Compound & Space group & Case & Functional & Result & experimental value \\
\hline
ZnTe & F-43m & - & r²SCAN+D3 & static ε$_{r}$ 10.3 & static permittivity 10.1 (zincblende, single crystal, clamped) \\
C15 NbCo$_{2}$ & #227 & - & HSE & local spin moment on Nb 0.00 μB; local spin moment on Co 1.97 μB & - \\
δ-Y2S3 & P21/m & - & r²SCAN0 & theoretical energy gap 3.33 eV & band gap 2.58 eV (monoclinic) \\
terbium iron garnet (Tb$_{3}$Fe$_{5}$O$_{12}$) & - & - & RPBE & average volume per atom 12.4 Å3/atom & volume 12.02 Å³/atom (diffraction) \\
orthorhombic SnSe & #62 & - & r²SCANh & C$_{33}$ 29.2 GPa; C$_{44}$ 29.4 GPa; C$_{66}$ 16.1 GPa & - \\
ZrSiS & #129 & - & GGA-PBEsol & formation energy from the elements -1.34 eV/atom & - \\
B1 BaSe & - & on the r2SCAN+rVV10 structure & evGW0 & theoretical energy gap 3.79 eV & band gap 3.7 eV \\
defect chalcopyrite HgGa$_{2}$S$_{4}$ & #82 & - & OFR2 & average volume per atom 22.4 Å3/atom & volume 22.21 Å³/atom (diffraction) \\